Computed values

CsNiAs (P-1, #2)
functional: r2SCAN meta-GGA
V/N: 30.3 Å³ per atom

Ca3Al2Ge4 (C2/m, #12)
functional: PET-OMAD-S (machine-learned potential)
V/N: 21.6 Å³ per atom

ZrTi2Re8Al (P3m1, #156)
functional: MACE-MPA-0 (machine-learned potential)
V/N: 16.6 Å³ per atom

ordered Sc0.5In0.5N (Pmc21, #26)
functional: r2SCAN meta-GGA
V/N: 15.0 Å³ per atom

Zr5Sc3Fe2Co6 (C2, #5)
functional: DFT (PBEsol)
remark: doubtful: it relaxed to a cell whose proportions differ from the given one's by over 8%
V/N: 15.1 Å³ per atom

BiSb3Te6 (Pm, #6)
functional: PET-OMat-S+D3(BJ) (machine-learned potential)
V/N: 32.4 Å³ per atom

ZrNb3Fe4P4 (Pm, #6)
functional: HSE06 hybrid DFT
V/N: 12.6 Å³ per atom

barium indium oxide (Ba2In2O5) (C2/m, #12)
functional: r²SCAN+D3(BJ)-ATM
V/N: 17.0 Å³ per atom
experiment: Ba2In2O5 (Ima2): volume = 16.97 Å³/atom (diffraction)

Ba3CoC4 (P-1, #2)
functional: DFT (PBEsol)
V/N: 19.9 Å³ per atom

Rb4CaCdSn2 (C2/m)
functional: PET-OMAD-S (machine-learned potential)
V/N: 43.4 Å³ per atom

zirconium orthogermanate (ZrGeO4) (P21/c, #14)
functional: MACE-MPA-0 (machine-learned potential)
V/N: 11.4 Å³ per atom
experiment: ZrGeO4 (I41/a): volume = 10.41 Å³/atom (diffraction)

CoCu4NiAl6 (P2/m, #10)
functional: DFT (PBEsol)
V/N: 12.4 Å³ per atom